Calculated properties

K2CaCl4 (C2/m), +2% biaxial strain parallel to (010), zero out-of-plane strain; PBEsol; E(ε) − E(0) 2.892 meV/atom; mean biaxial stress (tension positive) 0.772 GPa
B2 CoFe (Pm-3m), +2.4% biaxial strain in the (110) plane; rev-vdW-DF2; DOS near EF (about ±0.2 eV) 0.857 states/eV per atom; mean Fermi speed 3.461 10⁵ m/s; spin polarisation near the Fermi level -63.06 %; largest local magnetic moment (spin contribution) 2.744 Bohr magnetons; E(ε) − E(0) 14.43 meV/atom; mean biaxial stress (tension positive) 8.282 GPa [observed: unstrained CoFe (Pm-3m): ordered moment 2.8 μB (for Fe, ordered alloy, approximate, neutron diffraction and magnetization)]
Al4PAs3 (Pmm2), -1.5% [001] uniaxial strain; LDA; volume per atom 21.7 Å³ per atom
LiTlGeF6 (P312); PBEsol; formation energy per atom -2.50 eV atom⁻¹
palmierite-type Ba3Nb2O8, -0.8% biaxial strain parallel to (0001); r2SCAN; lattice constant a 6.013 Å; lattice parameter c 21.48 Å; mass density 5.375 g/cm^3; mean NN distance 2.030 Å; shortest Nb–X distance (X in the first shell) 1.839 Å; longest Nb bond length in the first coordination shell 1.850 Å [observed: unstrained Ba3Nb2O8 (R-3m): a = 6.048, c = 21.289 Å (diffraction)]
ZnTlAlSe3Te (P1); PET-OMAD-S (machine-learned potential) (remark: without LO-TO splitting); maximum zone-center phonon frequency (no LO-TO splitting) 344 cm⁻¹
SmTlSe2 (R-3m); LDA (VWN); net magnetization 1.27 μB/atom
CdMgZn2Te4 (I-4); HSE06; calculated Eg^dir 2.252 eV; directionally averaged hole effective mass (harmonic mean) 0.277 m_0
NiAs-type aluminium arsenide (P63/mmc), -1% [0001] uniaxial strain; r2SCAN; lowest zone-centre optic mode frequency (negative when imaginary) 168.8 cm⁻¹
MgBe2ZnS4 (P-42m), +2% biaxial strain parallel to (001), zero out-of-plane strain; HSE06; lowest zone-centre optic mode frequency (negative when imaginary) 119.0 cm⁻¹
TiCuGe (P4/nmm); SevenNet-l3i5 (machine-learned potential); formation energy per atom -0.48 eV atom⁻¹
Al3P2Sb (I-4m2); GW (G0W0@r2SCAN); calculated Eg^dir 2.005 eV